Simulation summary

According to hybrid DFT (HSE06), KSbO3 (R-3) has a theoretical band gap of 4.64 eV.
At the hybrid DFT (HSE06) level, HfGeS3 (Pnma) shows a theoretical band gap of 1.78 eV.
At the hybrid DFT (HSE06) level, TlHg3Cd3SnAs3Se12 (R3) shows a theoretical band gap of 2.54 eV.
At the hybrid DFT (HSE06) level, CaHgO2 (C2/m) shows a theoretical band gap of 4.03 eV.
At the an optimally tuned hybrid with spin-orbit coupling level, VReN4H4 (Pmma) shows a theoretical band gap of 1.88 eV.
According to DFT (r2SCAN), Ga2GeO5 (P2/m) has a theoretical band gap of 2.86 eV.
At the DFT (r2SCAN) level, Ti4Ta4Fe15Si9 (F-43m) shows a theoretical band gap of 0.00 eV.
According to hybrid DFT (HSE06), GdTa7O19 (P-6c2) has a theoretical band gap of 4.80 eV.
At the r2SCAN+rVV10 level, TiP2O7 (P2_1/c) shows a theoretical band gap of 3.46 eV.
According to hybrid DFT (HSE06), IrPS (P213) has a theoretical band gap of 2.70 eV.
At the r2SCANh level, ZnTiMoO6 (Pbcn) shows a theoretical band gap of 3.64 eV.
At the hybrid DFT (HSE06) level, Zn2Be11S12 (C2) shows a theoretical band gap of 2.17 eV.
At the r2SCAN+rVV10 level, In4Te7Se3 (P2/m) shows a theoretical band gap of 0.86 eV.
According to hybrid DFT (HSE06), VO (Pmmn) has a theoretical band gap of 3.32 eV.
According to DFT (r2SCAN), YBiSb2O8 (P2/c) has a theoretical band gap of 3.29 eV.
According to hybrid DFT (HSE06), AlSiCN (P3m1) has a theoretical band gap of 4.12 eV.
At the hybrid DFT (HSE06) level, Mg3Al4C4Se (R-3m) shows a theoretical band gap of 1.55 eV.
According to HSEsol, BaIn2Se4 (Fddd) has a theoretical band gap of 2.63 eV. Experimentally, it has a band gap of 2.62 eV (single crystal, 11 K, optical energy gap).
According to r2SCAN+rVV10, InSnSiAs (R3m) has a theoretical band gap of 0.49 eV.
According to hybrid DFT (HSE06), C16H20B2N2 (P2_1/c) has a theoretical band gap of 2.39 eV.
At the hybrid DFT (HSE06) level, HgGaAlSiAs4 (P-42_1m) shows a theoretical band gap of 1.47 eV.
According to DD-r2SCANH, VOF3 (P2_1/c) has a theoretical band gap of 8.23 eV.
According to DFT (r2SCAN), Hf2CdN (P6_3/mmc) has a theoretical band gap of 0.00 eV.
At the r2SCANh level, Ba3Nb5O14N (P4bm) shows a theoretical band gap of 1.70 eV.